First-principles data

| Formula | Symmetry | Case | Method | Result | measured |
|---|---|---|---|---|---|
| Na2MnGeS4 | I-42m | -3.6% biaxial strain in the (110) plane | DFT (LDA) | maximum atom-resolved spin moment 4.500 μB | - |
| cobalt aluminate (CoAl$_2$O$_4$) | Fd$\bar{3}$m, #227 | uniaxial [110] strain of -2.4% | DFT (LDA) | maximum atom-resolved spin moment 2.429 μB; strain energy E$_s$ 4.573 meV atom⁻¹; uniaxial stress (tension positive) -6.450 GPa | unstrained CoAl2O4 (spinel, Fd-3m): ordered moment = 2.4 μB (powder, for Co, 1.6 K, zero-field 59Co NMR with measured hyperfine coupling) |
| potassium tetrafluorocuprate(II) (K$_2$CuF$_4$) | C2/m, #12 | - | optB88-vdW | maximum atom-resolved spin moment 0.695 μB | - |
| Sr$_5$Cr$_2$SbO$_{10}$ | I4/mmm, #139 | - | PBE+U | maximum atom-resolved spin moment 2.570 μB | - |